Formula  Space group  Case  Theory  Remark  Result  observed
monoclinic ordered Ge0.5Si0.5O2  P21/c  -  DFT-r2SCAN  without LO-TO splitting  ω_max(Γ) 800 cm-1  -
rhombohedral AlGa2O6Sc  R3  -  DFT (LDA)  -  mean atomic volume 9.6 Å^3/atom  -
orthorhombic NiO4RbSi  Pna21  -  PBE+U  -  unit-cell parameter a 9.074 angstrom; b lattice parameter 9.337 angstrom; cell parameter along the c axis 5.385 angstrom  -
HfZrTiN3  P3m1  -1% uniaxial strain along [0001]  DFT-PBEsol  -  density of states N(E) averaged over approximately EF ± 0.2 eV 0.338 states/eV per atom; strain energy 1.150 meV atom⁻¹; uniaxial tensile stress (negative in compression) -3.390 GPa  -
hexagonal AlBC2Na2  P-6m2  -  rev-vdW-DF2  doubtful: it includes the strain energy of another functional's geometry  formation energy per atom 0.33 eV per atom  -
tetragonal ordered In0.5Sc0.5N  P4/mmm  -  DFT (LDA)  doubtful  orientationally averaged effective hole mass (harmonic average) 0.498 m_0  -
Mo2Se3Te  P3m1  -2.4% biaxial strain in the (0001) plane  PBE+D3(BJ)  doubtful  orientationally averaged effective hole mass (harmonic average) 1.839 m_0  -
BaSrInTaO6  F-43m  -  SevenNet-l3i5 (machine-learned potential)  -  Voigt–Reuss–Hill shear modulus 37.73 GPa; polycrystalline Young's modulus (Hill) 104.1 GPa; elastic modulus C11 253.7 GPa; elastic modulus C12 89.12 GPa; elastic modulus C44 21.02 GPa  -
trigonal In3Ni2  P-3m1  (11-20) in-plane biaxial strain of +1.5%  DFT-PBEsol  -  mean atomic volume 17.5 Å^3/atom  unstrained In3Ni2 (P-3m1): volume = 17.65 Å³/atom (diffraction)
trigonal ordered In0.5Ga0.5As  P3m1  -  MACE-MPA-0+D3(BJ) (machine-learned potential)  -  lowest optical phonon frequency at Γ (imaginary shown as negative) 46.81 cm-1  -
rhombohedral GaInNSb  R3m  (10-10) in-plane biaxial strain of +0.8%  DFT-PBEsol  -  density of states N(E) averaged over approximately EF ± 0.2 eV 0.240 states/eV per atom; direction-averaged in-plane stress σip (positive for tension) 0.772 GPa  -
hexagonal BiIn  P63/mmc  -  DFT-PBE  -  theoretical density 8.406 g/cm^3; nearest-neighbor distance averaged over all atoms 3.178 angstrom; unit-cell parameter a 4.384 angstrom; cell parameter along the c axis 7.687 angstrom; min. NN distance for Bi 3.178 angstrom  -
ThPt2Si2  I4/mmm  -3.6% biaxial strain in the (100) plane  DFT-PBEsol  -  mean atomic volume 17.0 Å^3/atom  -
hexagonal ordered Si0.5Ge0.5  P63/mmc  -  PET-OMAD-S (machine-learned potential)  -  energy per atom referenced to the Cm structure 263.0 meV atom⁻¹  -
trigonal BeS2Zn  P3m1  (0001) in-plane biaxial strain of -1.5%  DFT-PBE  -  strain energy 4.394 meV atom⁻¹; direction-averaged in-plane stress σip (positive for tension) -2.631 GPa  -
rhombohedral Bi2FeO6Ru  R3  (0001) in-plane biaxial strain of +3%  DFT-PBEsol  -  mean atomic volume 12.2 Å^3/atom  -